Computed values

1. orthorhombic Mg$_{3}$Cd$_{3}$Mn$_{2}$Te$_{8}$ (Pmn2$_{1}$): r2SCAN+rVV10 crystal density 4.77 g cm⁻³, energy above the convex hull of competing phases 32 meV per atom, E$_{coh}$ per atom 2.96 eV atom⁻¹
2. tetragonal Gd$_{3}$Pt$_{2}$Au$_{4}$In$_{3}$ (I4/mmm): DFT (r2SCAN) enthalpy of formation -0.80 eV atom⁻¹
3. cubic TaIrGe (F-43m): DFT (r2SCAN) enthalpy of formation -0.70 eV atom⁻¹
4. tetragonal NaCu$_{6}$Sn$_{2}$ (P4/mmm): DFT (r2SCAN) net magnetic moment μ 0.00 μB per atom
5. tetragonal Cs$_{2}$HgGePo$_{4}$ (I-42m): r2SCAN+rVV10 shear modulus 6.7 GPa, E 17.8 GPa
6. cubic ScPd$_{2}$Ag (Fm-3m): DFT (PBE) average volume per atom 17.1 Å³/atom
7. rhombohedral CoMnTc$_{2}$O$_{6}$ (R3): r2SCAN+U crystal density 6.10 g cm⁻³, energy above the convex hull of competing phases 10 meV per atom
8. cubic Ni$_{3}$Ga$_{7}$ (Im-3m): DFT (r2SCAN) crystal density 7.54 g cm⁻³, energy above the convex hull of competing phases 12 meV per atom, E$_{coh}$ per atom 3.69 eV atom⁻¹, DOS(E$_{F}$) 0.21 per eV per atom
9. triclinic K$_{2}$WF$_{7}$ (P1): r2SCAN+U enthalpy of formation -2.97 eV atom⁻¹
10. rhombohedral AgAsO$_{3}$ (R-3): Slack's formula on r2SCAN's elastic constants κ$_{L}$ (Slack, 300 K) 0.9 W m-1 K-1
11. cubic LuCuSn (F-43m): DFT (r2SCAN) enthalpy of formation -0.62 eV atom⁻¹
12. tetragonal Ag$_{2}$La$_{2}$Ti$_{3}$O$_{10}$ (I4/mmm): DFT (PBE) average volume per atom 12.8 Å³/atom [experimental value: volume = 12.43 Å³/atom (diffraction)]
13. triclinic Ag$_{2}$PdCl$_{5}$ (P-1): DD-r2SCANH with spin-orbit coupling calculated VBM–CBM gap 0.61 eV
14. orthorhombic Ba$_{2}$Lu$_{2}$S$_{5}$ (Amm2): r2SCAN+rVV10 calculated VBM–CBM gap 1.14 eV
15. trigonal LiLa(SO$_{4}$)$_{2}$ (P-3m1): DFT (r2SCAN) enthalpy of formation -2.24 eV atom⁻¹
16. CaB6 (Pm-3m): DFT (r2SCAN) crystal density 2.46 g cm⁻³, energy above the convex hull of competing phases -144 meV per atom, E$_{coh}$ per atom 6.08 eV atom⁻¹, DOS(E$_{F}$) 0.015 per eV per atom [experimental value: density = 2460 kg/m³ (CaB6 type)]